DFT results

According to rev-vdW-DF2, trigonal MoSTe [P3m1, trigonal] has a calculated VBM–CBM gap of 0.00 eV.

According to LDA, tetragonal RuCo2NiSi8 [P4/mmm, tetragonal] (8 GPa) has a calculated VBM–CBM gap of 0.00 eV.

At the HSE06@PBE level, orthorhombic Mg3SnO4 [Cmmm, orthorhombic] shows a calculated VBM–CBM gap of 1.19 eV.

According to LDA, GeC5Si2 [Cm] (+2% uniaxial strain along [100], other dimensions held) has a calculated VBM–CBM gap of 1.23 eV.

According to HSE06@PBE, LiInO2 [I41/amd] has a calculated VBM–CBM gap of 3.32 eV. Experiment gives it an optical gap of 4.0 eV (from a Tauc plot, at an unstated temperature, by diffuse reflectance, on a powder).

At the PW91 level, tetragonal PdNiCu4Ga4 [P4mm, tetragonal] shows a calculated VBM–CBM gap of 0.00 eV.

According to HSE06@PBE, monoclinic K4P3Br3 [Cm, monoclinic] has a calculated VBM–CBM gap of 2.64 eV.

According to HSE06, Ge5Si [P3m1] (+1% biaxial strain in the (0001) plane) has a calculated VBM–CBM gap of 0.61 eV.

According to HSE06@PBE, monoclinic Mg2Bi2O7 [C2/m, monoclinic] has a calculated VBM–CBM gap of 1.88 eV.

At the HSE06@PBE level, trigonal In2AlP2As [P3m1, trigonal] shows a calculated VBM–CBM gap of 1.33 eV.

According to vdW-DF, Mo3ReS8 [Imm2] has a calculated VBM–CBM gap of 0.00 eV.

At the HSE06@PBE level, tetragonal Tl12NFBr8 [P4/m, tetragonal] (shear strain of +4.5% between the [001] and [100] directions) shows a calculated VBM–CBM gap of 1.70 eV.

According to HSE06@PBE, Ge3Si3N8 [Cc] (at 20 GPa) has a calculated VBM–CBM gap of 5.79 eV.

At the LAK level, monoclinic Ga2NP [Cm, monoclinic] (+0.5% [001] uniaxial strain) shows a calculated VBM–CBM gap of 0.45 eV.

According to HSE06, rhombohedral ordered Mg0.5Zn0.5O [R-3m, rhombohedral] has a calculated VBM–CBM gap of 4.11 eV. In experiments on Mg0.5Zn0.5O (alloy, P63mc), the band gap is 4.5 eV (film).

At the PBE level, cubic BaZrO3 [Pm-3m] shows a calculated VBM–CBM gap of 3.12 eV. When BaZrO3 (Pm-3m) is measured, the band gap is 5.0 eV (perovskite, powder, optical spectroscopy).

At the HSE06@PBE level, tetragonal Cs2PtCl4 [P4/mmm, tetragonal] shows a calculated VBM–CBM gap of 3.62 eV.

According to PBE, tetragonal Ti2PdZn [P4/mmm, tetragonal] (-2% (001) biaxial strain) has a calculated VBM–CBM gap of 0.00 eV.

At the PBE0@PBE level, monoclinic ZnSiO3 [C2/m, monoclinic] (+3% [010] uniaxial strain) shows a calculated VBM–CBM gap of 5.25 eV.

According to optB88-vdW, Pb3Sn2O7 [I4/mmm] has a calculated VBM–CBM gap of 1.62 eV.

At the RPBE level, AgAuSn [I4/mmm] (+3% uniaxial strain along [110]) shows a calculated VBM–CBM gap of 0.00 eV.

At the r2SCAN+D3(BJ)-ATM level, tetragonal ordered Hf0.5Zr0.5O2 [I-4m2, tetragonal] (shear strain of +4.5% between the [110] and [001] directions) shows a calculated VBM–CBM gap of 4.68 eV.

According to LDA, monoclinic HfTi2NiSi4 [Pm, monoclinic] (+1.5% (100) biaxial strain) has a calculated VBM–CBM gap of 0.00 eV.

According to r2SCAN, monoclinic ordered Hg0.5Zn0.5S [Cm, monoclinic] (+0.75% (010) biaxial strain) has a calculated VBM–CBM gap of 0.82 eV.